## hexagonal close-packed elemental terbium
r2SCAN+D3 results
a-axis length: 3.607 Å
lattice parameter c: 5.678 Å
measured: a = 3.601, c = 5.694 Å

## cubic niobium-three-tin
MS2 results
a-axis length: 5.277 Å
measured: a = 5.289 Å

## hcp dysprosium [P6₃/mmc]
HSE06 results
a-axis length: 3.623 Å
lattice parameter c: 5.798 Å
measured: a = 3.585, c = 5.659 Å (hcp, 293 K)

## half-Heusler titanium cobalt antimonide [F4̄3m]
revTPSS results
a-axis length: 5.821 Å
measured: a = 5.882 Å (half-Heusler, MgAgAs type, ceramic, 300 K, X-ray powder diffraction with Ge standard)

## zirconium(III) chloride [P6₃/mcm]
r2SCAN+rVV10 results
a-axis length: 6.343 Å
lattice parameter c: 6.016 Å
measured: a = 6.36 Å (β-TiCl3 type, X-ray diffraction)

## monoclinic perovskite bismuth manganese trioxide [C2/c]
PBE0 results
a-axis length: 9.590 Å
b-axis length: 5.660 Å
lattice parameter c: 9.898 Å
angle between the a and c axes: 111.43 deg
measured: a = 9.569, b = 5.602, c = 9.879 Å (single crystal, 4.8 K, single-crystal X-ray diffraction, on the paper's own axes)

## Mo₃Ni₂O₈ [P6₃mc]
r2SCAN+D3 results
remark: D3 may have made this false
a-axis length: 5.712 Å
lattice parameter c: 9.871 Å
measured: a = 5.757, c = 9.88 Å (300 K, powder diffraction)

## aluminium antimonide
revTPSS results
a-axis length: 6.174 Å
measured: a = 6.136 Å (sphalerite, 298 K)

## α-lithium iridate
r2SCAN results
a-axis length: 5.051 Å
measured: a = 5.17, b = 8.937, c = 5.123 Å (powder XRD, on the paper's own axes)

## rhombohedral dibismuth triselenide
PBE0 results
a-axis length: 4.147 Å
lattice parameter c: 31.410 Å
measured: a = 4.14, c = 28.7 Å (tetradymite, 298 K)

## half-Heusler yttrium platinum antimonide
revTPSS results
a-axis length: 6.547 Å
measured: a = 6.532 Å (powder)

## delafossite copper(I) ferrite [R3̄m]
r2SCAN0 results
a-axis length: 3.018 Å
lattice parameter c: 17.101 Å
measured: a = 3.035, c = 17.156 Å (single crystal)

## half-Heusler CoHfSb [F4̄3m]
revTPSS results
a-axis length: 5.989 Å
measured: a = 6.04 Å